BaAlGaB2O7 [R3] by DFT-PBEsol -> volume 15 Å³/atom
BaCdBiBr [R-3m] by DFT-PBEsol -> volume 35 Å³/atom
YHf₂N₃ [I4/mmm] by DFT-PBEsol -> volume 12 Å³/atom
γ-tellurium(IV) oxide, -3.6% axial strain in the [100] direction by MS0 -> volume 16 Å³/atom; vs experiment: unstrained TeO2 (P212121): volume = 15.23 Å³/atom (diffraction)
Cd4Hg2STe5 [P3m1] by PET-OMAD-S (machine-learned potential) -> volume 33 Å³/atom
ordered Sc₀.₇₅Al₀.₂₅N [Pm-3m] by DFT-PBEsol -> volume 11 Å³/atom
Mg₂TaAlB₈ [P6/mmm] by SevenNet-l3i5 (machine-learned potential) -> volume 9 Å³/atom
LaAu₅ [P4/mmm] by DFT-PBEsol -> volume 20 Å³/atom
ScYN₂ [Cmmm] by DFT (LDA) -> volume 12 Å³/atom
FeAlO₄ [P2₁/c] by CHGNet 0.3.0 (machine-learned potential) (remark: not the ground state) -> volume 10 Å³/atom
Ag₄Cu₄Bi₃Sb [P-43m] by MACE-MPA-0 (machine-learned potential) -> volume 21 Å³/atom
dialuminum tritelluride [P3m1] by PET-MAD-S 1.6+D3(BJ) (machine-learned potential) -> volume 29 Å³/atom